First-principles data

CoPt$_{4}$Ni$_{3}$Si$_{4}$ (Pm); PBEsol; computed band gap 0.00 eV
MgPbZn$_{2}$Te$_{4}$ (Amm2); PBEsol; formation energy -0.36 eV/atom
In$_{3}$TiCu$_{2}$O$_{6}$ (C2/m); PBEsol (remark: doubtful); formation energy -1.23 eV/atom
LiTiCoSn (F-43m), in the LiTiRhSn lattice; PBEsol; mean distance to the nearest neighbour 2.693 Å; mean distance from the Co site to its 8 nearest neighbours 2.693 Å
Cu$_{2}$SO$_{3}$ (P2$_{1}$/c), biaxially strained by +0.8% in the (010) plane; r2SCAN; lattice constant a 4.275 Å; lattice constant b 7.228 Å; lattice constant c 9.554 Å; density 4.979 g/cm³; mean distance to the nearest neighbour 1.707 Å; shortest distance from S to its first shell of neighbours 1.520 Å
beta-Cr2N (P-31m); WC; density of states within about 0.2 eV of the Fermi level 1.031 states/eV per atom
RuCo$_{4}$ (I4/m); BEEF-vdW (remark: doubtful: it includes the strain energy of another functional's geometry); formation energy 0.19 eV/atom
LaHfNO$_{2}$ (Imma), 2.5 GPa; HSE06@PBE; computed band gap 3.52 eV [experimental value: LaHfNO2 (Pnma) at ambient pressure: band gap 3.35 eV]
HfZr$_{2}$Pd$_{4}$As$_{4}$ (Pm), under uniaxial strain of +2.25% in the [001] direction, other dimensions fixed; HSE06 (remark: doubtful: the average over energy may be far from the value at the Fermi level itself, and can even change the other way); density of states within about 0.4 eV of the Fermi level 0.120 states/eV per atom
CoPt$_{5}$ (P4/mmm); LDA; density of states within about 0.2 eV of the Fermi level 1.487 states/eV per atom; spin polarisation near the Fermi level -6.15 %; largest spin moment on one atom 1.851 μB; orbital moment of the most magnetic element 0.060 μB
CrS (P63/mmc); LDA+SOC (remark: not the ground state); density of states within about 0.2 eV of the Fermi level 0.982 states/eV per atom; largest spin moment on one atom 1.972 μB; largest orbital moment on one atom, in size 0.006 μB [experimental value: CrS (C2/c): ordered moment 3.4 μB (for Cr, 77 K)]
Co6Ga5Al (Cmmm); r2SCAN; formation energy -0.24 eV/atom
TaCu$_{2}$In (P4/mmm); PBEsol+SOC; density of states within about 0.2 eV of the Fermi level 0.432 states/eV per atom
Sc6CuTeSe (P-62c); HSE06; computed band gap 0.00 eV
Ta$_{3}$Co$_{2}$ (I4/mmm); HSE06; density of states within about 0.2 eV of the Fermi level 0.796 states/eV per atom
MnZnF$_{4}$ (Pnc2); r2SCAN (remark: not the ground state); density 4.505 g/cm³; mean distance to the nearest neighbour 2.018 Å; lattice constant a 5.252 Å; lattice constant b 4.823 Å; lattice constant c 5.715 Å; shortest distance from Zn to another atom 2.007 Å
CsRbAg6Te4 (C2/m); HSE06; shortest distance from Ag to its first shell of neighbours 2.667 Å; longest distance from Ag to its first shell of neighbours 3.103 Å
CsRbK$_{4}$I$_{6}$ (C2/m); PBEsol; hole mass (harmonic mean over directions) 1.034 m_e
Zr$_{2}$MnIr$_{2}$NiAl$_{2}$ (P-4m2); PET-OMat-S (machine-learned potential); formation energy -0.70 eV/atom
Pb5ZnSe6 (C2/m); EV93; electron effective mass 0.25 m_e
ZnPtO$_{3}$ (Cmmm); HSE06; onset of strong absorption (10 per μm) 3.603 eV; reflectance at 589 nm 19.56 %; refractive index at 589 nm 2.586; extinction coefficient at 589 nm 0.000; refractive index at 193 nm 2.520; extinction coefficient at 193 nm 1.982
Li$_{2}$HgGeS$_{2}$Se$_{2}$ (Fmm2), biaxially strained by +2% in the (001) plane, cell otherwise fixed; CHGNet 0.3.0 (machine-learned potential); energy relative to the unstrained cell 3.357 meV/atom; mean in-plane stress, positive in tension 1.008 GPa
YIr$_{2}$Si$_{2}$ (P4/nmm), uniaxially strained by +2.4% along [001]; vdW-DF-C09; density of states within about 0.2 eV of the Fermi level 0.541 states/eV per atom
Pb$_{2}$MgSnS$_{4}$ (R-3m); PET-OMAD-S (machine-learned potential); shear modulus (Hill average) 31.10 GPa; Young's modulus (Hill average) 79.35 GPa; elastic constant C11 90.20 GPa; elastic constant C12 35.84 GPa; elastic constant C13 45.59 GPa; elastic constant C33 98.62 GPa